Simulation summary

Q: What does HISS give for VW$_2$C$_2$N (No. 38) (in the NbW$_2$C$_2$N lattice)?
A: The density of states within about 0.2 eV of the Fermi level is 0.065 states/eV per atom.

Task: estimate the rev-vdW-DF2 result for TiNb$_3$Ru (No. 160).
Answer: formation energy -0.2 eV per atom

Q: What does optB86b-vdW give for TiNi2 (Fd-3m) (remark: without LO-TO splitting)?
A: The highest zone-center phonon frequency is 412 cm⁻¹.

Q: What does DFT (LDA) give for In5AgS8 (F-43m) (remark: doubtful: it includes the strain energy of another functional's geometry)?
A: The formation energy is -0.6 eV per atom.

Task: estimate the DFT-PBEsol result for Ti$_2$Ru$_3$Sb$_2$ (No. 160).
Answer: lowest optical phonon at the zone centre (negative if imaginary) 116.5 cm⁻¹

Q: What does SCAN+rVV10 give for MgTe (No. 59)?
A: The calculated smallest direct gap is 2.927 eV.
In experiments on MgTe (F-43m), the band gap is 3.6 eV.

Q: What does HISS give for CrSnO$_2$ (No. 194)?
A: The volume is 13 Å³ per atom.

Task: estimate the HISS result for HfV$_3$P$_2$ (No. 107) (-0.75% biaxial strain parallel to (110)).
Answer: density of states within about 0.2 eV of the Fermi level 0.403 states/eV per atom, energy relative to the unstrained cell 2.554 meV/atom and mean in-plane stress, positive in tension -4.117 GPa